PET-OMAD-S (machine-learned potential) gives theta-Al2Cu in I4/mcm, No. 140 a VRH shear modulus G of 35.33 GPa, an E_Hill of 94.94 GPa, an elastic stiffness constant C11 of 150.9 GPa, an elastic stiffness constant C12 of 76.37 GPa, an elastic stiffness constant C13 of 75.62 GPa and an elastic stiffness constant C33 of 154.9 GPa. When it is measured, the shear modulus is 41.4 GPa (4.2 K, ultrasonic pulse-echo) and the Young's modulus is 103 GPa.
r2SCAN meta-GGA predicts that CrF5Mg in C2/c, No. 15 has a volume of 11.9 Å³ per atom.
rev-vdW-DF2 predicts that Bi2In2Sb2Te9 in C2/m, No. 12 has a calculated E_gap of 0.00 eV.
DFT (PBEsol) gives Ag3AuSe6 in P-1, No. 2 an electronic DOS in a window of about ±0.2 eV centered on the Fermi energy of 0.468 states/eV per atom.